crystal & space group & theory & volume [Å³/atom] & experimental value \\
\hline
SrCaMgZn & P4mm & r2SCAN & 30.2 & - \\
tetragonal Y3TaPd12 intermetallic & P4/mmm & r2SCAN & 16.6 & - \\
cubic SrEuZrTiO6 & F-43m & r2SCAN & 13.0 & - \\
rhombohedral Sc2HfZr4 intermetallic & R3m & r2SCAN & 23.6 & - \\
orthorhombic BaCa2Au intermetallic & Cmcm & r2SCAN & 37.8 & - \\
orthorhombic yttrium tin germanide (Y5Sn2Ge2) & Cmce & r2SCAN & 26.6 & - \\
NiPdAu2Bi6 & P21/c & r2SCAN+rVV10 & 24.6 & - \\
tetragonal BaAc2Tl3 intermetallic & P4/mmm & r2SCAN & 36.4 & - \\
Sc2RuSn & P4/mmm & r2SCAN & 19.7 & - \\
orthorhombic Sm2Te2S & Cmcm & r2SCAN+rVV10 & 29.7 & - \\
monoclinic Rb2MoO4 & - & r2SCAN & 20.2 & volume = 20.24 Å³/atom (diffraction) \\
monoclinic calcium tantalum niobium nitride (Ca3TaNb2N6) & C2/m & r2SCAN & 12.1 & - \\
tetragonal nickel rhodium zinc carbide (Ni2RhZnC) & P4/mmm & r2SCAN & 11.2 & - \\
orthorhombic rubidium potassium sodium hydride (Rb2KNaH4) & Cmcm & r2SCAN & 24.3 & - \\
monoclinic hafnium manganese gallium carbide (Hf2Mn4Ga3C3) & C2/c & r2SCAN & 12.5 & - \\
ScMg2Co9 & R-3m & r2SCAN & 13.1 & - \\
Ca2La3Si3O13 & P63/m & r2SCAN & 13.7 & - \\
orthorhombic BaCuSn2 intermetallic & Cmmm & r2SCAN & 27.7 & - \\
tetragonal LaTaAsO & P4/nmm & r2SCAN & 19.5 & - \\
monoclinic HfZr2NiPd3As4 & Pm & r2SCAN & 17.7 & - \\
trigonal silver mercury neptunium chloride (AgHgNpCl6) & P312 & r2SCAN+rVV10 & 26.3 & - \\
orthorhombic lanthanum rhodium hydride (La2Rh2H5) & Imma & r2SCAN & 11.9 & - \\
trigonal sodium thallium zinc fluoride (NaTl3Zn2F8) & P-3m1 & r2SCAN & 17.1 & - \\
monoclinic Ba2SrPt2 intermetallic & C2/m & r2SCAN & 34.6 & - \\
monoclinic rubidium iron bromide (RbFe2Br8) & C2/m & r2SCAN+U+rVV10 & 34.1 & - \\
triclinic C5H13KN2O9P2 & P-1 & r2SCAN+rVV10 & 9.4 & volume = 9.85 Å³/atom (295 K, diffraction) \\
orthorhombic silver osmium bromide (Ag3OsBr8) & C222 & r2SCAN+rVV10 & 27.7 & - \\
triclinic C16H14N4O4 & P-1 & r2SCAN+rVV10 & 9.0 & - \\
rhombohedral rubidium thallium copper bromide (RbTl2Cu2Br7) & R32 & r2SCAN+rVV10 & 34.6 & - \\
tetragonal calcium palladium tin arsenide (Ca2Pd4Sn3As) & P-4m2 & r2SCAN & 21.8 & - \\
rhombohedral La7SbBr12 & R-3 & r2SCAN+rVV10 & 35.2 & - \\
W2CrMn3 & R-3m & r2SCAN & 13.0 & - \\